1. In2GeGa2Te5 (space group R3m, no. 160), -1.5% isotropic strain within the (0001) plane: GGA-PBEsol a 4.177 Å, lattice constant c 52.20 Å, crystal density 6.820 g/cm^3, mean distance to the closest neighbouring atom 2.951 Å, shortest Te nearest-neighbour distance 2.876 Å, maximum first-shell Te–neighbour separation r_max 3.076 Å
2. Ga2InN3 (space group R3, no. 146), +0.8% [0001] uniaxial strain: r²SCAN a 5.722 Å, lattice constant c 16.28 Å, crystal density 6.396 g/cm^3, mean distance to the closest neighbouring atom 1.983 Å, shortest Ga nearest-neighbour distance 1.925 Å, maximum first-shell Ga–neighbour separation r_max 2.036 Å
3. Tb2VFeO6 (space group P21/c): PBE+U a 5.345 Å, unit-cell edge length b 5.674 Å, lattice constant c 9.367 Å, lattice angle β of the conventional cell 124.6 degrees
4. Ta4Nb2N3 (space group Cm, no. 8), -1% isotropic strain within the (001) plane: r²SCAN a 5.253 Å, unit-cell edge length b 9.073 Å, lattice constant c 4.998 Å, crystal density 13.27 g/cm^3, mean distance to the closest neighbouring atom 2.144 Å, shortest Ta nearest-neighbour distance 2.135 Å
5. In2Ga2AlAs5 (space group R3m, no. 160): GGA-PBEsol a 4.123 Å, lattice constant c 50.66 Å, crystal density 5.147 g/cm^3, mean distance to the closest neighbouring atom 2.486 Å, shortest Al nearest-neighbour distance 2.445 Å, maximum first-shell Al–neighbour separation r_max 2.498 Å
6. CaHoMn2O6 (space group Pmn21, no. 31): PBE+U a 7.526 Å, unit-cell edge length b 5.556 Å, lattice constant c 5.336 Å
7. S (space group R-3): r²SCAN+D3(BJ) a 10.72 Å, lattice constant c 4.180 Å, crystal density 2.304 g/cm^3, mean distance to the closest neighbouring atom 2.060 Å, d_min(S–any atom) 2.060 Å [measured: a = 10.818, c = 4.28 Å (diffraction), density 2.14 g/cm³ (epsilon rhombohedral (S6 rings))]
8. NbMoS4 (space group P-6m2, no. 187), pressure: 0.5 GPa: PBE+D3(BJ) a 3.220 Å, lattice constant c 11.90 Å, crystal density 4.927 g/cm^3, mean distance to the closest neighbouring atom 2.431 Å, mean Nb-site bond distance (CN = 6) 2.449 Å
9. NbNO (space group I41md, no. 109), pressure: 4 GPa: GGA-PBE a 3.919 Å, lattice constant c 10.21 Å, crystal density 5.204 g/cm^3, mean distance to the closest neighbouring atom 1.934 Å, shortest O nearest-neighbour distance 1.965 Å, maximum first-shell O–neighbour separation r_max 1.965 Å
10. ordered Hf0.5Ti0.5N (space group C2/m, no. 12): r²SCAN a 5.380 Å, unit-cell edge length b 9.336 Å, lattice constant c 5.380 Å, crystal density 9.945 g/cm^3, mean distance to the closest neighbouring atom 2.177 Å, lattice angle β of the conventional cell 109.4 degrees
11. Pr4MnOs (space group I-4m2): GGA-PBE a 9.938 Å, lattice constant c 14.01 Å
12. ordered PbS0.25Se0.75 (space group P4/mmm, no. 123), -1.5% [001] uniaxial strain: GGA-PBEsol a 4.283 Å, lattice constant c 11.96 Å, crystal density 8.310 g/cm^3, mean distance to the closest neighbouring atom 2.969 Å, shortest Pb nearest-neighbour distance 2.930 Å, maximum first-shell Pb–neighbour separation r_max 3.049 Å
13. TiCrO3F2 (space group Cmcm, no. 63): PBE+U a 3.136 Å, unit-cell edge length b 10.41 Å, lattice constant c 11.96 Å
14. SnSi4C5 (space group I-4m2), +1.5% biaxial strain in the (001) plane: GGA-PBE a 3.235 Å, lattice constant c 22.45 Å, crystal density 4.114 g/cm^3, mean distance to the closest neighbouring atom 1.947 Å, shortest C nearest-neighbour distance 1.913 Å, maximum first-shell C–neighbour separation r_max 2.144 Å
15. VNbO5 (space group Pm): GGA-PBEsol a 3.778 Å, unit-cell edge length b 3.614 Å, lattice constant c 6.429 Å, crystal density 4.327 g/cm^3, mean distance to the closest neighbouring atom 1.807 Å, lattice angle β of the conventional cell 101.9 degrees
16. Sr2TiNbO6 (space group P4/mmm, no. 123), -3% isotropic strain within the (001) plane: GGA-PBE a 3.884 Å, lattice constant c 8.158 Å, crystal density 5.558 g/cm^3, mean distance to the closest neighbouring atom 2.115 Å, shortest Sr nearest-neighbour distance 2.720 Å, maximum first-shell Sr–neighbour separation r_max 2.915 Å